First-principles data

LiHSe (space group P-1), on the lattice of InHSe; r2SCAN+D3(BJ); lowest optical phonon at the zone centre (negative if imaginary) -67.11 cm⁻¹
A-type Y2O3 (space group P-3m1, trigonal); r2SCAN; volume 14 Å³ per atom [measured: Y2O3 (Ia-3): volume 14.87 Å³/atom (diffraction)]
Ti2MoRu (space group Fm-3m, cubic); PBEsol; volume 15 Å³ per atom
Zr2MoAu (space group Fm-3m, cubic); HSE06; volume 19 Å³ per atom